Li2O (Fm-3m): theory against experiment

Young's modulus: lab: 140 GPa (ceramic) | calculated: hybrid DFT (HSE06) 176 GPa; PBE0 176 GPa; PET-OMAD-S (machine-learned potential) 160.8 GPa; vdW-DF-cx 160 GPa; SCAN 179 GPa; B3LYP 174 GPa; r2SCAN+D3 188 GPa; DFT (r2SCAN) 177 GPa; DFT (LDA) 185.9 GPa; HSEsol 182 GPa; r2SCAN0 187 GPa; DFT (PBE) 158.8 GPa; DFT (PBEsol) 167.2 GPa; rev-vdW-DF2 166 GPa
Static dielectric constant: lab: 8.1 (single crystal, 298 K); 8.06 (by infrared reflectivity, on a single crystal) | calculated: DFT (PBEsol) 7.309; r2SCAN+D4 6.88; r2SCAN+D3(BJ)-ATM 6.751; hybrid DFT (HSE06) 7.2; r2SCAN+D3(BJ) 6.608; BLYP 7.889; DFT (LDA) 6.881; DFT (PBE) 7.6; DFT (r2SCAN) 6.981; AM05 7.61; r2SCANh 6.9
C44: lab: 59 GPa (300 K, inelastic neutron scattering); 67 GPa | calculated: B3LYP 61.4 GPa; hybrid DFT (HSE06) 62.7 GPa; vdW-DF3-opt2 61 GPa; AM05 56.8 GPa; r2SCAN0 68.1 GPa; vdW-DF-cx 57.4 GPa; BEEF-vdW 59 GPa; DFT (PBEsol) 59.54 GPa; BLYP 54.4 GPa; PBE0 62.5 GPa; HSEsol 65.5 GPa; DFT (r2SCAN) 63.7 GPa; DFT (PBE) 55.2 GPa; DFT (LDA) 67.44 GPa
Melting point: lab: 1711 K (handbook value); 1427 °C, or 1700 K (antifluorite); 1430 °C, or 1703 K; 1423 °C, or 1696 K | calculated: DFT (r2SCAN) 1576 K
Thermal expansion at 300 K: lab: 33.6 10⁻⁶/K (300 to 1280 K, mean linear coefficient) | calculated: DFT (PBE) 21.48 10⁻⁶/K; DFT (LDA) 17.32 10⁻⁶/K; DFT (PBEsol) 19.27 10⁻⁶/K; PET-OMAD-S (machine-learned potential) 20.76 10⁻⁶/K; DFT (r2SCAN) 21 10⁻⁶/K
Highest zone-center phonon (calculated without LO-TO splitting): lab: 520 cm⁻¹ (antifluorite, powder, Raman spectroscopy) | calculated: DFT (LDA) 561.9 cm⁻¹; BLYP 512 cm⁻¹; WC 530.2 cm⁻¹; DFT (r2SCAN) 546.1 cm⁻¹; DFT (PBE) 521.5 cm⁻¹; PET-OMAD-S (machine-learned potential) 536.1 cm⁻¹; PET-OMat-S (machine-learned potential) 525.1 cm⁻¹; DFT (PBEsol) 537.6 cm⁻¹; PBE+D3 551.4 cm⁻¹; AM05 527.6 cm⁻¹; hybrid DFT (HSE06) 541.6 cm⁻¹; MACE-MPA-0 (machine-learned potential) 445.2 cm⁻¹; PBE+D3(BJ) 559.4 cm⁻¹; r2SCAN+D4 551 cm⁻¹